DFT results

C8Si7Sn (space group Cm, no. 8), biaxially strained by -0.5% in the (001) plane; MACE-MPA-0+D3(BJ) (machine-learned potential); strain energy 0.889 meV/atom; mean biaxial stress (tension positive) -2.609 GPa
BaGeO6Zr2 (space group Pmm2, no. 25); PBEsol; atomic volume 14.3 Å³ per atom
BFeMo (space group Fmmm, no. 69); PBEsol; net magnetization 0.00 μB/atom
PdPt (space group R-3m, no. 166); PBE; ρ_calc 16.23 g/cc; average nearest-neighbour interatomic distance 2.784 Å; lattice parameter a 2.789 Å; cell parameter along the c axis 27.48 Å; average Pt-site bond length (12 nearest neighbors) 2.800 Å
1T-chromium disulfide, biaxially strained by +0.8% in the (0001) plane; rev-vdW-DF2; net magnetization 0.69 μB/atom
PbSSeSn (space group Amm2, no. 38), uniaxial strain ∥ [100]: -3%, transverse dimensions constant; r2SCAN+rVV10; electron effective mass m* 0.20 m0
KS2Y (space group R-3m, no. 166), uniaxial [1-100] strain of +3%; PBE (remark: without LO-TO splitting); highest-frequency Γ mode without LO–TO splitting 259 cm-1
1T-platinum diselenide (space group P-3m1, no. 164), uniaxial [0001] strain of -1%; PBE+D3(BJ); avg. transverse strain ε_T 0.171 %
Zr2Ti2NbN5 (space group C2/m), -3% biaxial strain in the (001) plane; rev-vdW-DF2; atomic volume 10.4 Å³ per atom
As3Mg2Pb3 (space group P4mm, no. 99); PBE (remark: doubtful); DOS within ~0.2 eV of E_F 0.464 states/eV per atom
CdF4Mg (space group Cmmm, no. 65), +1% biaxial strain in (001), no Poisson relaxation; HSE06@PBE; calculated E_g 6.24 eV
N2TaZr (space group P3m1, no. 156), at 6 GPa; optB88-vdW; atomic volume 13.8 Å³ per atom
MgO2Zn (space group Pmc2_1, no. 26), uniaxial [100] strain of +0.8%; HSE06@PBE; calculated E_g 3.85 eV [measured: Mg0.5Zn0.5O (alloy): band gap = 4.5 eV (film)]
Al2CoRu (space group P4/mmm, no. 123); LDA; single-crystal elastic constant C13 152.9 GPa; single-crystal elastic constant C33 361.2 GPa; single-crystal elastic constant C44 137.2 GPa; ν_H 0.263; v_L (polycrystal) 7.145 km/s; polycrystalline transverse sound velocity 4.050 km/s
SnGe7 (space group Cm); TPSS; atomic volume 25.2 Å³ per atom
Ge2MgO4Sn (space group P4mm, no. 99), at 6 GPa; HSE06@PBE; calculated E_g 2.07 eV
AlGaP3Tl (space group Imm2, no. 44); HSE06@PBE; calculated E_g 1.37 eV
Co2Cu (space group I4/mcm); EAM (force field); lowest Γ-point phonon frequency excluding acoustic modes (imaginary reported as negative) -70.54 cm-1
hafnia (HfO2) (space group P4_2/nmc, no. 137), +1.5% biaxial strain in (001), no Poisson relaxation; WC; calculated direct band gap 4.482 eV [measured: unstrained HfO2 (monoclinic, P21/c): smallest direct gap = 5.61 eV (powder, 300 K, diffuse reflectance)]
CsH4LiO5S (space group Cm, no. 8), biaxially strained by -3% in the (001) plane; PBE; calculated direct band gap 5.077 eV
BrIK2 (space group P4/mmm, no. 123); PBE; single-crystal elastic constant C13 4.32 GPa; single-crystal elastic constant C33 26.93 GPa; single-crystal elastic constant C44 4.31 GPa
AgCo2Sn (space group F-43m, no. 216); PBE; formation enthalpy 0.34 eV/atom
GeSi2O6 (space group C222), +1% uniaxial strain along [001]; r²SCAN; maximum distance from Ge to its first-shell neighbors 1.728 Å; avg. transverse strain ε_T -0.432 %
Mo3Se2Te6W (space group P3m1, no. 156); rev-vdW-DF2; calculated direct band gap 0.952 eV
AgCuGaInO4 (space group P3m1, no. 156); SevenNet-0 (machine-learned potential); formation enthalpy -1.18 eV/atom
AlBiO4 (space group P6_3mc, no. 186); PBE; atomic volume 26.4 Å³ per atom
CoAuIn2 (space group Cmmm); PBEsol (remark: doubtful); net magnetization 0.23 μB/atom
AgCoCs2F6 (space group Fm-3m, no. 225); HSE06; maximum local spin moment 3.251 μB
AgCl3Li2 (space group Immm, no. 71); PBEsol; calculated E_g 2.50 eV
AsIn2Sb (space group P3m1, no. 156); PET-OMat-S+D3(BJ) (machine-learned potential); incompressibility 45 GPa
open-framework silicon (Si24); optB86b-vdW; structural energy difference relative to the C2/m form 31.85 meV/atom
ceria (cerium dioxide) (space group Fm-3m, no. 225), biaxially strained by +1% in the (001) plane; PBEsol; ρ_calc 7.169 g/cc; average nearest-neighbour interatomic distance 2.348 Å; d_min(O–first shell) 2.348 Å; maximum distance from O to its first-shell neighbors 2.348 Å; strain perpendicular to the (001) plane -0.601 % [measured: unstrained CeO2 (Fm-3m): density = 7.216 g/cm³ (X-ray diffraction)]